DFT results

Compound & Space group & Case & lab value & Functional & Remark & Result \\
\hline
KIO4 & I41/a & - & volume = 17.49 Å³/atom (diffraction) & DFT-HSE06 & - & atomic volume 18 Å^3/atom \\
AgBr2 & I-4, No. 82 & - & - & r2SCAN+rVV10 & - & atomic volume 30 Å^3/atom \\
B2CS & P-4m2, No. 115 & - & - & DFT-r2SCAN & - & E_f -0.2 eV/atom \\
CoRh2Zn & P4/mmm & transition: Curie & - & PBE linear response & - & Weiss temperature from linear-response exchange parameters 570 K; magnon bandwidth from linear-response theory 146 meV \\
Na2Mn3F12 & Cmm2, No. 35 & - & - & r2SCAN+U & the magnetic order is undecided & total magnetic moment per atom 0.6 μ_B/atom \\
CoMnF6 & P21/c, No. 14 & - & - & r2SCAN+U & - & total magnetic moment per atom 0.8 μ_B/atom \\
RbFe2Pd2As2 & C2/m & - & - & DFT-r2SCAN & - & E_f -0.3 eV/atom \\
Sc4Fe5Co3 & P2 & - & - & DFT-PBE & - & atomic volume 14 Å^3/atom \\
Li4AgO3 & P-4m2, No. 115 & - & - & DFT-r2SCAN & - & atomic volume 10 Å^3/atom \\
SrEuOs4P4 & P4/mmm, No. 123 & - & - & DFT-r2SCAN & - & K0 101 GPa \\
beryllium silicon nitride & R3m, No. 160 & - & BeSiN2 (Pna21): volume = 8.36 Å³/atom (diffraction) & DFT-r2SCAN & - & atomic volume 8 Å^3/atom \\
CaAl2Se4 & Cccm, No. 66 & - & - & r2SCAN+rVV10 & - & density 3.90 g/cm^3; decomposition energy (negative if stable) 6 meV atom⁻¹; atomisation energy per atom 4.32 eV/atom \\
Zr3Re3Si2B & P-62m, No. 189 & - & - & DFT-r2SCAN & - & atomic volume 15 Å^3/atom \\
FePbAs & P4/nmm, No. 129 & - & - & r2SCAN+rVV10 & - & E_f 0.1 eV/atom \\
ordered PbZr0.5Ti0.5O3 & R3, No. 146 & - & - & r2SCAN+rVV10 & - & theoretical band gap Eg 2.9 eV \\
PdIrSe2 & P42/m, No. 84 & - & - & DFT-r2SCAN & - & density 9.69 g/cm^3; decomposition energy (negative if stable) 207 meV atom⁻¹; atomisation energy per atom 4.21 eV/atom; Fermi-level density of states 0.54 per eV per atom \\